Q: What does vdW-DF3-opt1 give for the (001) surface of CuBiO3 (P21/c) (16.7 Å film)?
A: The calculated band gap is 0.58 eV.

Q: What does BEEF-vdW give for a (010) film of La3Bi7 (about 13 Å thick)?
A: The calculated band gap is 0.00 eV.

Task: estimate the HSE06 result for the (0 1 0) surface plane of In2B2As3Sb (Cm) (7.4 Å film).
Answer: calculated band gap 0.79 eV

Q: What does HSE06 give for Ni2Cu13 (P-1)?
A: The calculated band gap is 0.00 eV.

Task: estimate the mBEEF result for the (0 0 1) surface plane of YPdGe2 (Cmcm) (4.3 Å film).
Answer: calculated band gap 0.00 eV

Task: estimate the HSE06 result for the (11-20) surface plane of ScPtNiGa (P-6m2) (4.1 Å film).
Answer: calculated band gap 0.00 eV

Task: estimate the r2SCAN result for Hg2Zn2SeTe3 (P1).
Answer: calculated band gap 0.22 eV

Q: What does HSE06 give for ScZr2Co (Pnma)?
A: The calculated band gap is 0.00 eV.

Q: What does HSE03 give for the (001) surface of Hf2TaGe6 (C222) (13.8 Å film)?
A: The calculated band gap is 0.00 eV.

Q: What does LDA give for calcium oxide (P6_3/mmc)?
A: The calculated band gap is 3.01 eV.
As measured, CaO (NaCl type, Fm-3m) has a band gap of 7.0 eV (approximate value).

Q: What does HSE06 give for K2LiAgSe2 (P-4m2)?
A: The calculated band gap is 2.19 eV.

Task: estimate the LDA (VWN) result for ordered InTe0.5Se0.5 (P2/m) (remark: doubtful: the gap is so narrow that the bands may be crossed or inverted).
Answer: calculated band gap 0.04 eV

Q: What does HSE06 give for a (0001)-cut slab of RhPd (about 9 Å thick ({0001} on the underlying hexagonal axes), with Li for the outermost Pd)?
A: The calculated band gap is 0.00 eV.

Task: estimate the sX-LDA result for the (0 1 0) surface plane of beta-RbCO2 (22.6 Å film).
Answer: calculated band gap 0.00 eV

Task: estimate the HISS result for a sheet of In2Te5 (C2/m) (3 layers).
Answer: calculated band gap 1.55 eV

Q: What does HSE06 give for the (100) surface of BaIrSnGe (P4/nmm) (4.2 Å film)?
A: The calculated band gap is 0.00 eV.

Task: estimate the BEEF-vdW result for Pu2SOF2 (P-4m2) (remark: doubtful).
Answer: calculated band gap 0.00 eV

Task: estimate the HSE06 result for the (100) surface of GaAl4P4As (Imm2) (7.8 Å film).
Answer: calculated band gap 2.07 eV

Task: estimate the PBEsol+SOC result for NdRhSi3 (I4mm).
Answer: calculated band gap 0.00 eV

Task: estimate the HSE06 result for a (001)-cut slab of ScIrAl2 (about 14 Å thick (on the ordered crystal's own axes), with Tl for the outermost Al).
Answer: calculated band gap 0.00 eV

Q: What does HISS+SOC give for the (0 0 1) surface plane of ordered GaAs0.5Sb0.5 (P2_1) (10.9 Å film)?
A: The calculated band gap is 0.00 eV.
In the lab, bulk GaAs0.5Sb0.5 (alloy, F-43m) shows a band gap of 0.81 eV.

Q: What does HISS give for the (1 0 1) surface plane of La2BiTe (I4_1/amd) (11.6 Å film)?
A: The calculated band gap is 0.00 eV.

Q: What does HSE06 give for the (0 1 0) surface plane of Ga2SSe2 (Cm) (11.3 Å film)?
A: The calculated band gap is 2.79 eV.

Q: What does N12-SX give for Li2TeS3 (P21/c)?
A: The calculated band gap is 1.28 eV.
Measurements on it find an optical gap of 1.95 eV (at an unstated temperature, from the optical absorption spectrum).